DFT results

| Crystal | Symmetry | Functional | Cell volume per atom [Å3/atom] | experiment |
|---|---|---|---|---|
| tetragonal Y$_4$Ge$_2$N | I4/mmm | DFT-r2SCAN | 22.8 | - |
| orthorhombic GeSi$_2$ | Pmna | DFT-HSE06 | 20.9 | - |
| orthorhombic WRu$_2$Ni$_2$ | Fmm2 | DFT-PBEsol | 12.7 | - |
| Sc3AgZn8 | P3m1 | DFT-PBEsol | 15.7 | - |
| trigonal ZrP$_2$O$_6$F$_2$ | P$\bar{3}$m1 | SevenNet-l3i5+D3(BJ) (machine-learned potential) | 14.3 | - |
| triclinic CuInTeS | P1 | DFT-HSE06 | 25.7 | - |
| monoclinic Sc$_3$BiS$_6$ | P2$_1$/m | r2SCAN+rVV10 | 20.7 | - |
| orthorhombic IrSbTe | Pca2$_1$ | MACE-MPA-0 (machine-learned potential) | 22.6 | - |
| tetragonal SrIr$_2$In$_2$ | P4/nmm | DFT-r2SCAN | 22.6 | - |
| orthorhombic BaZn$_2$Al$_4$Ga | Immm | PET-MAD-S 1.6 (machine-learned potential) | 19.9 | - |
| LiInS2 | Pna21 | DFT-PBEsol | 22.5 | volume 22.43 Å³/atom (diffraction) |
| Zr2GeSiO8 | P2/m | DFT-r2SCAN | 10.7 | - |